Computed values

crystal	space group	system	method	remark	result	lab value
hexagonal MoReSe<sub>4</sub>	P-6m2	-	r2SCAN	-	density of states N(E) averaged over approximately E<sub>F</sub> ± 0.2 eV 0.373 states/eV per atom; electron spin polarization in an energy window around E<sub>F</sub> 78.91 %; largest atomic spin magnetic moment 0.916 μ_B	-
cubic MgLi<sub>3</sub>	Pm-3m	-	r2SCAN	-	computed band gap E<sub>g</sub> 0.00 eV	-
cubic SrGeF<sub>6</sub>	Fm-3m	-	r2SCAN-L	-	effective mass of electrons 0.68 m_e	-
K2NiF4-type Ca2GeO4	I4/mmm	+0.75% biaxial strain in the (001) plane	r2SCAN	-	mean atomic volume 11.8 Å³ per atom	unstrained Ca2GeO4 (Pnma): volume = 14.46 Å³/atom (295 K, diffraction)
triclinic Ag<sub>4</sub>Ga<sub>4</sub>S<sub>6</sub>TeSe	P1	-	SCAN0	-	computed smallest valence-to-conduction band gap at the same k-point 2.821 eV	-
monoclinic C<sub>8</sub>H<sub>6</sub>S<sub>2</sub>	P2<sub>1</sub>/c	-	r2SCAN+D3(BJ)	-	heat of formation 0.01 eV per atom	-
BaAg2SiO3Se	Cmm2	-	WC	doubtful: the gap is so narrow that the bands may be inverted	directional harmonic mean hole mass ⟨1/m<sub>h</sub>*⟩⁻¹ 1.192 m_e	-
monoclinic H<sub>2</sub>TeAsF<sub>5</sub>	P2<sub>1</sub>	-	MS2	doubtful: it includes the strain energy of another functional's geometry	heat of formation -1.41 eV per atom	-
monoclinic K<sub>2</sub>AuCuSe<sub>2</sub>	C2/m	-	r2SCAN	-	mean atomic volume 31.2 Å³ per atom	-
monoclinic V<sub>2</sub>OF<sub>5</sub>	C2	-1.2% biaxial strain parallel to (001)	r2SCAN	doubtful: the cells may be in different spin or electronic states, so their differences needn't come from the stated change	density of states N(E) averaged over approximately E<sub>F</sub> ± 0.2 eV 0.303 states/eV per atom; ΔE vs. the undeformed cell -1.366 meV per atom; average in-plane stress (tensile positive) -0.333 GPa	-
Mg3Be2Se4Te	R3m	-	PET-OMat-S (machine-learned potential)	-	heat of formation -0.87 eV per atom	-
orthorhombic TiV<sub>2</sub>Ta<sub>3</sub>Ge<sub>3</sub>	Amm2	shear strain of +6.75% between the [001] and [100] directions	r2SCAN	-	density of states N(E) averaged over approximately E<sub>F</sub> ± 0.2 eV 0.511 states/eV per atom; electron spin polarization in an energy window around E<sub>F</sub> 46.17 %; largest atomic spin magnetic moment 1.311 μ_B	-